* LaPdSi [I41md], +0.75% uniaxial strain along [110]: r2SCAN mean transverse strain -0.247 %
* B<sub>5</sub>N<sub>2</sub>P<sub>2</sub>As [I-4m2]: r2SCAN lowest optical phonon at the zone centre (negative if imaginary) 166.9 cm⁻¹
* Mo<sub>2</sub>SSe<sub>2</sub>Te [R3m]: rVV10 (remark: without LO-TO splitting) highest zone-center phonon 401 cm-1
* Mg<sub>4</sub>Zn<sub>3</sub>Ga [P4/mmm]: r2SCAN+SOC density of states within about 0.2 eV of the Fermi level 0.317 states/eV per atom
* Cd<sub>2</sub>HgSTe<sub>2</sub> [Cm]: PET-OMAD-S (machine-learned potential) formation energy -0.34 eV/atom
* MgYCu<sub>2</sub> [Fm-3m]: SevenNet-l3i5 (machine-learned potential) longitudinal speed of sound in a polycrystal 4.350 km/s, transverse speed of sound in a polycrystal 2.082 km/s, elastic Debye temperature 265.1 K
* Mg<sub>2</sub>Cd<sub>2</sub>HgTe<sub>5</sub> [Imm2]: ωB97X (remark: doubtful: the k-mesh, or the interpolation on it, may be too coarse) theoretical smallest direct gap 6.209 eV
* AgCuHgGeSe<sub>4</sub> [I-4]: PET-MAD-S 1.6+D3(BJ) (machine-learned potential) elastic constant C44 21.74 GPa, Poisson's ratio (Hill average) 0.371, longitudinal speed of sound in a polycrystal 3.454 km/s, transverse speed of sound in a polycrystal 1.566 km/s, elastic Debye temperature 181.2 K
* V4Mn2Ir5Ru [I4/mmm]: MGGAC theoretical band gap 0.00 eV
* Sr<sub>4</sub>SnTe<sub>5</sub> [I4/mmm], -1.5% uniaxial strain parallel to [001]: PBEsol volume 34.7 Å³/atom
* blue gold (AuIn<sub>2</sub>): CHGNet 0.3.0 (machine-learned potential) volume 25.0 Å³/atom [expt.: volume = 22.91 Å³/atom (diffraction)]
* MgZrZn [P4/nmm], +3.6% biaxial strain parallel to (001), zero out-of-plane strain: HSE06 density of states within about 0.2 eV of the Fermi level 0.532 states/eV per atom, energy relative to the unstrained cell 22.54 meV/atom, mean in-plane stress, positive in tension 4.175 GPa